Relaxed structures from a DFT study of Mn on Zr's site in ZrO2 (P21/c)

They can include metastable forms and reference structures, such as a clean host or a free molecule. Learned potentials proposed many of the starting structures, and made any amorphous part.

A periodic cell (MnO48Zr23, charge +3), relaxed in HSE06 with forces of up to 0.26 eV/Å left:
72
Lattice="6.0144 -5.2253 -5.2696 6.0144 5.2253 -5.2696 3.4302 0 10.5104" pbc="T T T"
O 8.654 0.918 -7.187
Zr 10.302 -0.309 -6.837
Zr 7.45 2.29 -6.45
O 9.04 -1.751 -5.995
O 10.921 1.296 -5.466
O 6.224 -1.253 -5.153
O 11.384 -1.274 -5.163
O 6.349 4.719 -4.937
O 8.139 1.681 -4.516
O 7.913 -3.628 -4.363
Zr 9.821 2.783 -4.208
Zr 9.903 -2.377 -4.135
Zr 12.058 0.238 -3.811
Zr 6.934 0.2 -3.746
O 8.608 -0.986 -3.411
O 5.593 -4.031 -2.884
O 5.342 1.249 -2.762
O 10.489 1.319 -2.825
O 5.755 -1.398 -2.514
O 10.996 -1.359 -2.543
O 5.802 3.782 -2.524
O 7.782 -4.252 -1.871
O 7.71 0.895 -1.891
O 12.803 0.921 -1.937
O 2.517 0.927 -1.813
Zr 14.466 -0.199 -1.672
Zr 9.409 -0.227 -1.562
Zr 4.224 -0.214 -1.512
Zr 6.489 -2.777 -1.106
Zr 6.515 2.351 -1.126
O 8.178 -1.67 -0.774
O 8.201 3.511 -0.799
O 2.974 -1.656 -0.714
O 10.088 1.264 -0.171
O 4.9 1.271 -0.115
O 5.364 -1.285 0.116
O 10.551 -1.291 0.078
O 7.278 -3.546 0.716
O 12.435 1.669 0.731
O 7.265 1.674 0.766
Zr 8.955 -2.382 1.065
Zr 8.955 2.788 1.092
Zr 6.058 0.21 1.518
Zr 11.233 0.192 1.457
Mn 1.181 0.381 1.818
O 7.745 4.303 1.796
O 12.883 -0.989 1.87
O 7.734 -0.944 1.878
O 2.417 -0.819 1.902
O 9.646 -3.884 2.436
O 4.49 1.33 2.5
O 9.692 1.291 2.458
O 4.839 -1.356 2.729
O 10.104 -1.345 2.717
O 10.071 3.859 2.835
O 6.837 0.919 3.409
Zr 8.525 -0.205 3.713
Zr 3.435 -0.238 3.814
Zr 10.779 -2.778 4.04
Zr 5.615 -2.845 4.141
Zr 5.656 2.395 4.153
O 7.315 -1.69 4.499
O 7.478 3.512 4.533
O 8.999 -3.771 4.876
O 4.107 1.265 5.116
O 9.261 1.365 5.109
O 4.513 -1.291 5.417
O 6.4 1.686 6.068
Zr 8.065 -2.369 6.357
Zr 8.049 2.746 6.41
Zr 5.181 0.193 6.807
O 6.85 -0.948 7.15

A periodic cell (MnO48Zr23, charge +1, net moment 2 μB), relaxed in HSE06 with forces of up to 0.19 eV/Å left:
72
Lattice="6.0144 -5.2253 -5.2696 6.0144 5.2253 -5.2696 3.4302 0 10.5104" pbc="T T T"
O 8.565 0.917 -7.109
Zr 10.247 -0.224 -6.789
Zr 7.375 2.4 -6.376
O 9.046 -1.763 -5.974
O 10.931 1.289 -5.433
O 6.241 -1.193 -5.158
O 11.387 -1.264 -5.133
O 6.21 4.154 -5
O 7.68 -3.817 -4.465
O 8.132 1.705 -4.485
Zr 9.817 2.839 -4.183
Zr 9.907 -2.34 -4.146
Zr 6.92 0.234 -3.754
Zr 12.109 0.246 -3.749
O 8.614 -0.96 -3.426
O 5.415 -4.007 -2.835
O 10.524 1.336 -2.789
O 5.384 1.367 -2.757
O 5.798 -1.374 -2.524
O 10.98 -1.341 -2.533
O 5.899 3.917 -2.473
O 7.643 -4.409 -1.893
O 2.563 0.937 -1.878
O 7.709 0.888 -1.858
O 12.875 0.948 -1.888
Zr 4.237 -0.218 -1.549
Zr 9.412 -0.224 -1.546
Zr 14.579 -0.191 -1.527
Zr 6.477 -2.841 -1.151
Zr 6.529 2.359 -1.094
O 3.045 -1.693 -0.773
O 8.202 -1.736 -0.833
O 8.208 3.511 -0.777
O 4.905 1.277 -0.125
O 10.095 1.271 -0.146
O 5.383 -1.275 0.107
O 10.533 -1.263 0.097
O 7.278 -3.539 0.713
O 7.264 1.696 0.773
O 12.445 1.685 0.753
Zr 8.96 -2.385 1.057
Zr 8.97 2.846 1.11
Zr 6.053 0.215 1.506
Zr 11.22 0.23 1.501
O 7.75 -0.92 1.833
Mn 0.923 0.02 1.845
O 12.898 -0.954 1.9
O 2.522 -0.907 1.865
O 7.774 4.319 1.859
O 9.678 -3.88 2.416
O 4.451 1.344 2.468
O 9.668 1.34 2.478
O 4.898 -1.336 2.733
O 10.088 -1.329 2.719
O 10.102 3.891 2.787
O 6.817 0.92 3.38
Zr 3.405 -0.234 3.745
Zr 8.527 -0.196 3.718
Zr 10.769 -2.812 4.032
Zr 5.643 -2.831 4.157
Zr 5.657 2.398 4.154
O 7.315 -1.664 4.476
O 7.362 3.554 4.48
O 9.184 -3.741 4.956
O 4.084 1.271 5.087
O 9.225 1.348 5.108
O 4.519 -1.273 5.392
O 6.423 1.718 6.009
Zr 8.152 -2.403 6.329
Zr 8.139 2.884 6.347
Zr 5.239 0.232 6.749
O 6.914 -0.919 7.094

A periodic cell (MnO48Zr23, net moment 3 μB), relaxed in HSE06 with forces of up to 0.19 eV/Å left:
72
Lattice="6.0144 -5.2253 -5.2696 6.0144 5.2253 -5.2696 3.4302 0 10.5104" pbc="T T T"
O 8.56 0.907 -7.093
Zr 10.251 -0.244 -6.792
Zr 7.299 -2.881 -6.37
Zr 7.36 2.421 -6.371
O 9.03 -1.766 -6.015
O 10.923 1.278 -5.435
O 11.36 -1.291 -5.154
O 6.234 -1.221 -5.145
O 6.268 4.142 -5.061
O 8.107 1.74 -4.463
O 7.966 -3.656 -4.396
Zr 9.76 -2.443 -4.154
Zr 9.817 2.833 -4.185
Zr 12.067 0.203 -3.763
Zr 6.91 0.237 -3.74
O 8.606 -0.915 -3.437
O 5.463 -3.956 -2.841
O 10.487 1.331 -2.797
O 5.366 1.391 -2.753
O 5.805 -1.355 -2.519
O 10.946 -1.364 -2.531
O 5.918 3.944 -2.506
O 7.681 -4.388 -1.886
O 12.809 0.9 -1.892
O 2.535 0.891 -1.843
O 7.68 0.877 -1.835
Zr 4.238 -0.218 -1.543
Zr 9.4 -0.226 -1.548
Zr 14.57 -0.161 -1.539
Zr 6.475 -2.83 -1.142
Zr 6.506 2.391 -1.094
O 8.212 -1.757 -0.837
O 3.062 -1.719 -0.789
O 8.218 3.505 -0.798
O 4.916 1.259 -0.123
O 10.077 1.267 -0.144
O 5.393 -1.284 0.108
O 10.532 -1.267 0.111
O 7.264 -3.547 0.724
O 7.261 1.715 0.78
O 12.409 1.702 0.773
Zr 8.965 -2.403 1.073
Zr 8.971 2.847 1.106
Zr 6.063 0.223 1.504
Zr 11.209 0.219 1.52
O 2.566 -0.867 1.846
O 7.762 -0.913 1.818
Mn 1.025 0.139 1.793
O 7.76 4.323 1.827
O 12.921 -0.919 1.872
O 9.674 -3.9 2.423
O 4.483 1.317 2.493
O 9.658 1.338 2.488
O 4.916 -1.354 2.732
O 10.086 -1.355 2.743
O 10.1 3.883 2.759
O 6.833 0.918 3.386
Zr 3.433 -0.237 3.747
Zr 8.533 -0.217 3.721
Zr 5.635 -2.845 4.154
Zr 5.664 2.405 4.152
O 7.285 -1.657 4.463
O 7.374 3.545 4.47
O 9.044 -3.766 4.918
O 4.09 1.272 5.097
O 9.223 1.33 5.114
O 4.524 -1.269 5.386
O 6.431 1.739 6.029
Zr 8.144 -2.431 6.312
Zr 8.169 2.914 6.338
Zr 5.252 0.235 6.759
O 6.926 -0.904 7.087

A periodic cell (MnO48Zr23, charge -1, net moment 4 μB), relaxed in HSE06 with forces of up to 0.14 eV/Å left:
72
Lattice="6.0144 -5.2253 -5.2696 6.0144 5.2253 -5.2696 3.4302 0 10.5104" pbc="T T T"
O 8.55 0.914 -7.102
Zr 10.269 -0.235 -6.814
Zr 7.334 2.43 -6.359
Zr 7.344 -2.872 -6.349
O 9.061 -1.718 -6.069
O 10.927 1.283 -5.425
O 11.386 -1.27 -5.143
O 6.235 -1.234 -5.145
O 6.239 4.02 -5.129
O 8.064 -3.48 -4.474
O 8.099 1.746 -4.457
Zr 9.758 -2.423 -4.183
Zr 9.811 2.85 -4.181
Zr 12.061 0.21 -3.754
Zr 6.914 0.226 -3.744
O 8.633 -0.87 -3.44
O 5.46 -3.968 -2.829
O 5.355 1.319 -2.77
O 10.488 1.346 -2.785
O 5.818 -1.381 -2.521
O 10.955 -1.342 -2.511
O 5.78 3.818 -2.47
O 2.548 0.88 -1.851
O 12.808 0.888 -1.866
O 7.713 -4.359 -1.804
O 7.671 0.874 -1.829
Zr 4.25 -0.235 -1.553
Zr 9.397 -0.221 -1.542
Zr 14.574 -0.183 -1.529
Zr 6.496 -2.854 -1.134
Zr 6.478 2.385 -1.104
O 3.058 -1.726 -0.797
O 8.213 -1.741 -0.821
O 8.214 3.489 -0.812
O 4.919 1.26 -0.135
O 10.074 1.272 -0.14
O 5.388 -1.273 0.107
O 10.529 -1.265 0.117
O 7.247 -3.507 0.781
O 7.25 1.725 0.798
O 12.406 1.716 0.772
Zr 8.971 -2.399 1.089
Zr 8.961 2.849 1.094
Zr 6.056 0.226 1.512
Zr 11.209 0.229 1.525
O 2.59 -0.853 1.833
O 7.769 -0.895 1.816
O 12.907 -0.895 1.824
Mn 1.02 0.152 1.781
O 7.769 4.339 1.821
O 9.675 -3.899 2.438
O 4.494 1.335 2.493
O 9.64 1.352 2.492
O 4.935 -1.349 2.732
O 10.087 -1.345 2.744
O 10.107 3.887 2.735
O 6.824 0.903 3.404
Zr 3.41 -0.226 3.735
Zr 8.535 -0.221 3.723
Zr 5.635 -2.84 4.15
Zr 5.646 2.405 4.149
O 7.307 -1.684 4.453
O 7.343 3.531 4.455
O 9.085 -3.814 4.955
O 4.081 1.273 5.111
O 9.214 1.295 5.114
O 4.521 -1.267 5.375
O 6.417 1.729 6.033
Zr 8.159 -2.452 6.316
Zr 8.147 2.887 6.344
Zr 5.242 0.225 6.762
O 6.93 -0.917 7.077

A periodic cell (MnO48Zr23, charge -2, net moment 5 μB), relaxed in HSE06 with forces of up to 0.20 eV/Å left:
72
Lattice="6.0144 -5.2253 -5.2696 6.0144 5.2253 -5.2696 3.4302 0 10.5104" pbc="T T T"
O 8.513 0.867 -7.084
Zr 10.292 -0.205 -6.828
Zr 7.335 2.414 -6.361
Zr 7.358 -2.861 -6.343
O 9.079 -1.722 -6.097
O 10.948 1.249 -5.375
O 6.21 3.921 -5.214
O 6.249 -1.253 -5.144
O 11.404 -1.272 -5.145
O 8.099 -3.43 -4.491
O 8.098 1.74 -4.463
Zr 9.779 -2.406 -4.197
Zr 9.83 2.852 -4.16
Zr 6.915 0.224 -3.746
Zr 12.062 0.216 -3.742
O 8.651 -0.852 -3.447
O 5.35 1.319 -2.774
O 10.493 1.349 -2.755
O 5.272 -3.848 -2.701
O 5.846 -1.345 -2.521
O 10.958 -1.336 -2.51
O 5.753 3.814 -2.488
O 2.541 0.868 -1.844
O 7.671 0.884 -1.831
O 12.812 0.877 -1.84
O 7.704 -4.33 -1.747
Zr 4.255 -0.241 -1.549
Zr 9.392 -0.217 -1.537
Zr 14.572 -0.202 -1.535
Zr 6.496 -2.876 -1.131
Zr 6.468 2.399 -1.116
O 3.071 -1.75 -0.822
O 8.217 -1.726 -0.813
O 8.206 3.477 -0.813
O 4.92 1.259 -0.141
O 10.066 1.272 -0.132
O 5.388 -1.266 0.107
O 10.535 -1.26 0.115
O 7.234 -3.474 0.831
O 7.239 1.733 0.803
O 12.384 1.741 0.795
Zr 8.97 -2.398 1.086
Zr 8.96 2.843 1.082
Mn 0.962 0.172 1.548
Zr 6.054 0.217 1.519
Zr 11.208 0.228 1.527
O 2.722 -0.91 1.845
O 7.791 -0.869 1.806
O 12.913 -0.875 1.79
O 7.777 4.347 1.814
O 9.666 -3.898 2.458
O 4.503 1.349 2.491
O 9.629 1.356 2.493
O 10.091 -1.351 2.739
O 10.117 3.884 2.711
O 5.022 -1.346 2.754
O 6.825 0.895 3.42
Zr 3.355 -0.219 3.696
Zr 8.537 -0.23 3.723
Zr 5.63 2.396 4.149
Zr 5.638 -2.827 4.155
O 7.337 -1.711 4.445
O 7.319 3.521 4.44
O 9.12 -3.874 5.019
O 4.078 1.28 5.125
O 9.206 1.261 5.118
O 4.512 -1.264 5.367
O 6.406 1.73 6.043
Zr 8.135 2.874 6.338
Zr 8.158 -2.452 6.353
Zr 5.224 0.219 6.761
O 6.937 -0.901 7.065

A periodic cell (MnO48Zr23, charge +3), relaxed in DD-RSH-CAM with forces of up to 0.30 eV/Å left:
72
Lattice="6.0144 -5.2253 -5.2696 6.0144 5.2253 -5.2696 3.4302 0 10.5104" pbc="T T T"
O 8.667 0.909 -7.206
Zr 10.309 -0.328 -6.837
Zr 7.378 -2.785 -6.463
Zr 7.468 2.262 -6.47
O 9.045 -1.746 -5.992
O 10.93 1.3 -5.453
O 6.203 -1.302 -5.156
O 11.384 -1.266 -5.15
O 8.136 1.683 -4.524
O 7.985 -3.517 -4.343
Zr 9.824 2.763 -4.228
Zr 9.92 -2.366 -4.125
Zr 6.936 0.184 -3.753
Zr 12.067 0.234 -3.803
Mn 7.235 -4.684 -3.456
O 8.626 -0.966 -3.408
O 5.655 -4.015 -2.832
O 5.346 1.203 -2.781
O 10.514 1.316 -2.825
O 5.744 -1.408 -2.513
O 10.99 -1.358 -2.524
O 5.717 3.706 -2.502
O 7.824 -4.188 -1.863
O 7.707 0.893 -1.912
O 12.822 0.922 -1.938
O 2.542 0.934 -1.84
Zr 14.459 -0.228 -1.686
Zr 9.402 -0.23 -1.561
Zr 4.224 -0.226 -1.516
Zr 6.49 -2.76 -1.085
Zr 6.509 2.336 -1.134
O 8.175 -1.657 -0.75
O 8.188 3.513 -0.811
O 2.991 -1.687 -0.726
O 10.099 1.259 -0.182
O 4.912 1.273 -0.124
O 5.355 -1.279 0.124
O 10.544 -1.303 0.087
O 0.227 0.028 0.25
O 7.281 -3.551 0.722
O 12.449 1.643 0.71
O 7.273 1.656 0.752
Zr 8.954 -2.394 1.075
Zr 8.952 2.772 1.08
Zr 6.061 0.211 1.518
Zr 11.233 0.177 1.453
O 2.305 -0.737 1.846
O 7.738 4.279 1.806
O 7.725 -0.961 1.892
O 12.855 -1.013 1.884
O 9.701 1.27 2.445
O 9.653 -3.902 2.452
O 4.515 1.335 2.5
O 4.778 -1.358 2.714
O 10.093 -1.363 2.729
O 10.058 3.829 2.822
O 6.841 0.908 3.399
Zr 8.52 -0.222 3.71
Zr 3.409 -0.235 3.807
Zr 5.615 -2.849 4.134
Zr 5.654 2.378 4.151
O 7.304 -1.698 4.508
O 7.496 3.483 4.555
O 9.144 -3.959 5
O 4.105 1.25 5.117
O 9.28 1.34 5.103
O 4.494 -1.302 5.408
O 6.379 1.658 6.056
Zr 8.046 -2.372 6.352
Zr 8.004 2.715 6.435
Zr 5.167 0.173 6.809
O 6.836 -0.976 7.155

A periodic cell (MnO48Zr23, charge +3, net moment 2 μB), relaxed in DD-RSH-CAM with forces of up to 0.52 eV/Å left:
72
Lattice="6.0144 -5.2253 -5.2696 6.0144 5.2253 -5.2696 3.4302 0 10.5104" pbc="T T T"
O 8.65 0.878 -7.165
Zr 10.302 -0.295 -6.818
Zr 7.481 2.278 -6.462
Zr 7.379 -2.841 -6.367
O 9.038 -1.762 -6.005
O 10.942 1.272 -5.445
O 11.367 -1.299 -5.203
O 6.183 -1.262 -5.13
O 6.085 5.199 -5.03
O 8.144 1.724 -4.508
O 7.944 -3.571 -4.322
Zr 9.891 2.714 -4.229
Zr 9.789 -2.441 -4.134
Zr 12.06 0.195 -3.831
Zr 6.93 0.221 -3.73
Mn 6.96 -4.841 -3.358
O 8.615 -0.921 -3.43
O 5.499 -3.855 -2.805
O 10.514 1.282 -2.832
O 5.362 1.381 -2.744
O 5.952 3.984 -2.611
O 10.957 -1.403 -2.55
O 5.776 -1.297 -2.49
O 12.799 0.887 -1.952
O 7.701 0.891 -1.885
O 7.701 -4.351 -1.795
O 2.54 0.924 -1.837
Zr 14.45 -0.225 -1.727
Zr 9.407 -0.233 -1.573
Zr 4.238 -0.203 -1.496
Zr 6.511 -2.755 -1.097
Zr 6.532 2.378 -1.116
O 8.244 3.48 -0.872
O 8.219 -1.709 -0.785
O 3.035 -1.692 -0.739
O 10.103 1.255 -0.183
O 4.927 1.254 -0.102
O 5.389 -1.298 0.129
O 10.557 -1.301 0.099
O 7.263 -3.53 0.745
O 7.286 1.669 0.73
O 12.425 1.668 0.739
Zr 8.962 -2.4 1.095
Zr 8.989 2.755 1.064
Zr 6.073 0.211 1.516
Zr 11.242 0.169 1.463
O 2.428 -0.84 1.789
O 7.75 4.272 1.753
O 12.913 -1.001 1.899
O 7.758 -0.936 1.867
O 9.719 1.269 2.442
O 9.65 -3.919 2.468
O 4.476 1.281 2.51
O 4.828 -1.379 2.727
O 10.097 -1.385 2.76
O 10.067 3.822 2.817
O 6.844 0.914 3.38
Zr 8.537 -0.234 3.709
Zr 3.457 -0.219 3.822
Zr 5.635 -2.858 4.131
Zr 5.65 2.381 4.132
O 7.317 -1.716 4.482
O 7.457 3.48 4.502
O 9.066 -3.975 5.007
O 4.114 1.257 5.133
O 9.287 1.378 5.102
O 4.51 -1.286 5.413
O 6.407 1.669 6.038
Zr 8.051 -2.339 6.377
Zr 8.005 2.751 6.369
Zr 5.184 0.192 6.819
O 6.859 -0.933 7.155

A periodic cell (MnO48Zr23, charge +2, net moment 1 μB), relaxed in DD-RSH-CAM with forces of up to 0.26 eV/Å left:
72
Lattice="6.0144 -5.2253 -5.2696 6.0144 5.2253 -5.2696 3.4302 0 10.5104" pbc="T T T"
O 8.59 0.923 -7.15
Zr 10.244 -0.223 -6.799
Zr 7.403 2.366 -6.401
O 9.035 -1.738 -5.979
O 10.945 1.299 -5.48
O 6.235 -1.255 -5.136
O 11.371 -1.259 -5.136
O 6.157 4.258 -4.979
O 8.14 1.669 -4.522
O 7.813 -3.825 -4.449
Zr 9.796 2.837 -4.184
Zr 9.932 -2.351 -4.139
Zr 6.928 0.223 -3.755
Zr 12.097 0.25 -3.775
O 8.585 -1.018 -3.408
O 5.448 -3.988 -2.93
O 10.527 1.328 -2.818
O 5.386 1.373 -2.764
O 5.75 -1.363 -2.5
O 10.966 -1.35 -2.533
O 5.909 3.934 -2.471
O 7.641 -4.395 -1.913
O 7.718 0.894 -1.894
O 12.865 0.933 -1.913
O 2.52 0.945 -1.792
Zr 14.509 -0.273 -1.583
Zr 9.402 -0.242 -1.558
Zr 4.22 -0.201 -1.511
Zr 6.485 -2.828 -1.156
Zr 6.545 2.344 -1.095
O 3.027 -1.689 -0.763
O 8.178 -1.716 -0.808
O 8.201 3.51 -0.764
O 10.102 1.261 -0.177
O 4.916 1.29 -0.119
O 5.355 -1.267 0.125
O 10.514 -1.277 0.095
O 7.276 -3.55 0.695
O 7.278 1.664 0.749
O 12.413 1.701 0.75
Zr 8.94 -2.387 1.054
Zr 8.974 2.819 1.092
Zr 6.06 0.203 1.518
Zr 11.22 0.22 1.477
O 7.744 4.281 1.846
O 12.903 -0.964 1.898
O 2.502 -0.941 1.881
O 7.743 -0.938 1.862
Mn 0.895 -0.008 1.861
O 9.672 -3.855 2.433
O 4.488 1.341 2.48
O 9.684 1.321 2.46
O 4.883 -1.343 2.749
O 10.094 -1.313 2.721
O 10.071 3.868 2.789
O 6.832 0.913 3.386
Zr 3.386 -0.247 3.744
Zr 8.514 -0.195 3.717
Zr 10.781 -2.744 4.015
Zr 5.634 -2.841 4.14
Zr 5.632 2.369 4.158
O 7.324 -1.682 4.499
O 7.348 3.509 4.481
O 9.007 -3.736 4.874
O 4.071 1.259 5.092
O 9.242 1.338 5.097
O 4.509 -1.274 5.403
O 6.402 1.706 6.031
Zr 8.12 2.872 6.342
Zr 8.053 -2.345 6.376
Zr 5.193 0.237 6.772
O 6.869 -0.887 7.143

A periodic cell (MnO48Zr23, charge +1, net moment 2 μB), relaxed in DD-RSH-CAM with forces of up to 0.22 eV/Å left:
72
Lattice="6.0144 -5.2253 -5.2696 6.0144 5.2253 -5.2696 3.4302 0 10.5104" pbc="T T T"
O 8.582 0.928 -7.139
Zr 10.225 -0.243 -6.786
Zr 7.386 2.392 -6.393
O 9.024 -1.752 -5.961
O 10.941 1.287 -5.466
O 6.243 -1.217 -5.152
O 11.374 -1.265 -5.132
O 6.207 4.207 -4.959
O 8.138 1.68 -4.507
O 7.947 -3.815 -4.373
Zr 9.807 2.836 -4.187
Zr 9.913 -2.358 -4.147
Zr 6.929 0.226 -3.754
Zr 12.108 0.248 -3.757
O 8.596 -0.996 -3.408
O 5.472 -4.01 -2.899
O 10.511 1.341 -2.815
O 5.394 1.362 -2.771
O 5.781 -1.39 -2.523
O 10.969 -1.336 -2.529
O 5.898 3.92 -2.462
O 7.645 -4.413 -1.876
O 7.71 0.884 -1.87
O 12.836 0.942 -1.907
O 2.534 0.922 -1.816
Zr 4.229 -0.228 -1.548
Zr 9.408 -0.232 -1.55
Zr 14.564 -0.145 -1.51
Zr 6.482 -2.835 -1.148
Zr 6.544 2.351 -1.095
O 3.036 -1.693 -0.76
O 8.198 -1.732 -0.821
O 8.213 3.509 -0.765
O 10.105 1.263 -0.167
O 4.927 1.277 -0.131
O 5.369 -1.276 0.113
O 10.524 -1.27 0.101
O 7.273 -3.529 0.713
O 12.437 1.681 0.734
O 7.269 1.697 0.764
Zr 8.955 -2.386 1.051
Zr 8.955 2.859 1.124
Zr 6.056 0.214 1.506
Zr 11.221 0.229 1.485
O 7.748 -0.918 1.841
O 12.9 -0.959 1.908
O 2.52 -0.935 1.888
Mn 0.916 -0.002 1.866
O 7.767 4.333 1.858
O 9.699 -3.877 2.39
O 4.499 1.346 2.475
O 9.69 1.34 2.461
O 4.895 -1.33 2.744
O 10.072 -1.33 2.722
O 10.077 3.892 2.814
O 6.846 0.946 3.363
Zr 8.511 -0.196 3.714
Zr 3.402 -0.236 3.752
Zr 10.714 -2.808 4.034
Zr 5.628 -2.831 4.148
Zr 5.665 2.4 4.154
O 7.269 -1.615 4.495
O 7.369 3.562 4.499
O 9.081 -3.695 4.861
O 4.1 1.27 5.074
O 9.239 1.349 5.093
O 4.503 -1.272 5.414
O 6.43 1.711 6.011
Zr 8.134 -2.425 6.29
Zr 8.137 2.89 6.341
Zr 5.245 0.225 6.763
O 6.903 -0.917 7.122

A periodic cell (MnO48Zr23, net moment 3 μB), relaxed in DD-RSH-CAM with forces of up to 0.12 eV/Å left:
72
Lattice="6.0144 -5.2253 -5.2696 6.0144 5.2253 -5.2696 3.4302 0 10.5104" pbc="T T T"
O 8.579 0.925 -7.124
Zr 10.247 -0.25 -6.787
Zr 7.305 -2.881 -6.373
Zr 7.37 2.413 -6.379
O 9.018 -1.749 -5.988
O 10.941 1.279 -5.452
O 11.343 -1.293 -5.136
O 6.213 -1.215 -5.131
O 6.243 4.141 -5.048
O 8.129 1.709 -4.496
O 7.973 -3.672 -4.414
Zr 9.809 2.837 -4.18
Zr 9.758 -2.44 -4.149
Zr 12.075 0.208 -3.767
Zr 6.919 0.242 -3.743
O 8.592 -0.94 -3.408
O 5.482 -3.949 -2.858
O 10.505 1.325 -2.813
O 5.386 1.388 -2.769
O 10.932 -1.361 -2.514
O 5.787 -1.349 -2.503
O 5.898 3.949 -2.485
O 7.699 -4.361 -1.905
O 2.546 0.913 -1.866
O 7.702 0.907 -1.866
O 12.829 0.927 -1.92
Zr 4.229 -0.222 -1.54
Zr 9.395 -0.23 -1.546
Zr 14.564 -0.168 -1.532
Zr 6.476 -2.828 -1.144
Zr 6.512 2.389 -1.099
O 3.048 -1.699 -0.765
O 8.191 -1.726 -0.806
O 8.201 3.531 -0.768
O 10.098 1.267 -0.161
O 4.934 1.26 -0.139
O 5.375 -1.288 0.123
O 10.513 -1.271 0.126
O 7.279 -3.568 0.698
O 12.428 1.676 0.742
O 7.277 1.688 0.751
Zr 8.957 -2.4 1.076
Zr 8.963 2.85 1.108
Zr 6.068 0.225 1.501
Zr 11.219 0.22 1.513
O 7.744 -0.937 1.847
Mn 1.025 0.142 1.801
O 2.557 -0.889 1.874
O 12.911 -0.942 1.897
O 7.743 4.298 1.856
O 9.689 -3.902 2.41
O 4.501 1.313 2.477
O 9.678 1.333 2.468
O 4.902 -1.356 2.749
O 10.069 -1.355 2.757
O 10.08 3.88 2.775
O 6.851 0.943 3.359
Zr 3.428 -0.243 3.747
Zr 8.528 -0.219 3.722
Zr 5.642 -2.85 4.15
Zr 5.667 2.399 4.151
O 7.273 -1.637 4.489
O 7.348 3.572 4.5
O 9.053 -3.752 4.897
O 4.106 1.271 5.082
O 9.241 1.337 5.098
O 4.506 -1.271 5.399
O 6.445 1.714 6.003
Zr 8.143 -2.427 6.312
Zr 8.166 2.918 6.338
Zr 5.257 0.236 6.756
O 6.906 -0.93 7.114

A periodic cell (MnO48Zr23, charge -1, net moment 4 μB), relaxed in DD-RSH-CAM with forces of up to 0.20 eV/Å left:
72
Lattice="6.0144 -5.2253 -5.2696 6.0144 5.2253 -5.2696 3.4302 0 10.5104" pbc="T T T"
O 8.566 0.939 -7.135
Zr 10.258 -0.237 -6.807
Zr 7.355 -2.87 -6.354
Zr 7.344 2.424 -6.366
O 9.044 -1.685 -6.042
O 10.95 1.281 -5.446
O 11.371 -1.27 -5.127
O 6.216 -1.23 -5.13
O 6.218 4.025 -5.104
O 8.086 -3.493 -4.508
O 8.121 1.716 -4.49
Zr 9.755 -2.418 -4.183
Zr 9.808 2.853 -4.178
Zr 12.068 0.213 -3.755
Zr 6.923 0.23 -3.748
O 8.615 -0.901 -3.409
O 5.474 -3.971 -2.849
O 5.373 1.31 -2.785
O 10.506 1.343 -2.802
O 5.801 -1.385 -2.507
O 10.941 -1.338 -2.492
O 5.752 3.808 -2.447
O 2.564 0.904 -1.877
O 7.692 0.904 -1.859
O 12.827 0.917 -1.893
O 7.731 -4.332 -1.84
Zr 4.244 -0.241 -1.552
Zr 9.393 -0.225 -1.539
Zr 14.565 -0.184 -1.523
Zr 6.505 -2.857 -1.137
Zr 6.483 2.376 -1.104
O 3.042 -1.702 -0.771
O 8.195 -1.713 -0.792
O 8.192 3.518 -0.781
O 10.092 1.274 -0.156
O 4.936 1.26 -0.15
O 5.368 -1.273 0.124
O 10.511 -1.267 0.133
O 12.424 1.689 0.742
O 7.265 -3.535 0.753
O 7.268 1.697 0.772
Zr 8.964 -2.394 1.092
Zr 8.954 2.852 1.1
Zr 6.062 0.229 1.509
Zr 11.214 0.232 1.52
O 7.749 -0.922 1.847
O 12.895 -0.914 1.847
Mn 1.018 0.145 1.782
O 2.583 -0.887 1.863
O 7.752 4.313 1.852
O 9.691 -3.899 2.422
O 4.51 1.332 2.477
O 9.657 1.35 2.475
O 4.922 -1.348 2.749
O 10.07 -1.34 2.756
O 10.087 3.889 2.758
O 6.842 0.929 3.378
Zr 3.403 -0.229 3.738
Zr 8.529 -0.223 3.725
Zr 5.64 -2.843 4.148
Zr 5.651 2.402 4.146
O 7.294 -1.663 4.479
O 7.325 3.559 4.487
O 9.096 -3.799 4.935
O 4.099 1.275 5.095
O 9.233 1.303 5.099
O 4.502 -1.269 5.391
O 6.43 1.704 6.006
Zr 8.155 -2.449 6.316
Zr 8.137 2.885 6.349
Zr 5.246 0.226 6.76
O 6.911 -0.943 7.104
